{"compound": "ScPtPd2", "space_group": "P4/mmm", "system": "neutral Pd vacancy, 32-atom cell", "method": "PBEsol", "density of states within about 0.4 eV of the Fermi energy [states/eV per atom]": 0.649}
{"compound": "Cd4S3Se", "space_group": "Cm", "method": "HSE06", "calculated energy gap [eV]": 1.71}
{"compound": "MgY2", "space_group": "Cmcm", "system": "(001) surface, 10.8 Å film", "method": "r2SCAN+D3(BJ)-ATM", "work function [eV]": 3.47}
{"compound": "LaScGa2", "space_group": "P4/mmm", "system": "neutral La vacancy, 32-atom cell, from the pure elements", "method": "r2SCAN+SOC", "remark": "doubtful: it includes the strain energy of another functional's geometry", "energy of formation [eV]": 1.61}
{"compound": "AsGaS3Se", "space_group": "P1", "system": "neutral helium interstitial defect, vs. pure elements, 36 atoms/cell", "method": "AM05", "remark": "doubtful: it includes the strain energy of another functional's geometry", "energy of formation [eV]": 0.60}
{"compound": "Be2Re(10-10) surface", "space_group": "P63/mmc", "system": "11.3 Å thin film", "method": "TASK", "density of states within about 0.2 eV of the Fermi energy [states/eV per atom]": 0.375}
{"compound": "BiSbTe", "space_group": "Pnma", "system": "neutral bismuth antisite on the tellurium site, vs. pure elements, 24 atoms/cell", "method": "PBEsol", "energy of formation [eV]": 0.62}
{"compound": "Bi2OS2", "space_group": "Cmc21", "system": "neutral S vacancy (3-fold site), 30-atom cell", "method": "PBE0+SOC", "calculated largest spacing between adjacent energy levels near the Fermi level [eV]": 1.506, "calculated occupied-unoccupied gap [eV]": 1.506, "lab value": "Bi2OS2 (P4/nmm): optical gap = 0.99 eV (from a Tauc plot that assumes a direct transition, at an unstated temperature, by diffuse reflectance, on a powder)"}
{"compound": "NiSb2U", "space_group": "P4/nmm", "method": "PBEsol", "net magnetization [μ_B/atom]": 0.41}
{"compound": "InNp2Pd2", "space_group": "P4/mbm", "method": "PET-OMat-S (machine-learned potential)", "remark": "not the ground state", "atomic volume [Å³ per atom]": 22.6}
{"compound": "Co4Ga3Mg", "space_group": "R-3m", "system": "indium substitutional on gallium (8-fold site), 1-in-12 replacement", "method": "HSE06", "energy of substitution [eV]": 1.36}
{"compound": "Ag2Cu(101) surface", "space_group": "P4/nmm", "system": "8.2 Å thin film", "method": "HSE06", "calculated energy gap [eV]": 0.00}
{"compound": "Mg7ZnO8", "space_group": "P4/mmm", "system": "neutral Mg vacancy (site 4 of 4), 32-atom cell", "method": "OFR2", "net spin magnetisation per cell [Bohr magnetons]": 1.998, "highest spin magnetic moment among all atomic sites [Bohr magnetons]": 0.173}
{"compound": "AlK2NaP2", "space_group": "Ibam", "system": "barium substitutional on potassium, 1-in-8 replacement", "method": "r2SCAN", "remark": "doubtful: the moment doesn't fit the electron count, so bands are partly filled on this k-mesh", "net spin magnetisation per cell [Bohr magnetons]": 0.864, "highest spin magnetic moment among all atomic sites [Bohr magnetons]": 0.128}
{"compound": "Sc3Si5", "space_group": "P1", "system": "neutral silicon-site vacancy (6-fold site), 32-atom supercell", "method": "v2-sregTM", "density of states within about 0.4 eV of the Fermi energy [states/eV per atom]": 0.366}
{"compound": "Co4FePt5(110) surface", "space_group": "Pmmm", "system": "4.3 Å thin film", "method": "r2SCAN", "density of states within about 0.2 eV of the Fermi energy [states/eV per atom]": 0.665, "highest spin magnetic moment among all atomic sites [Bohr magnetons]": 3.487}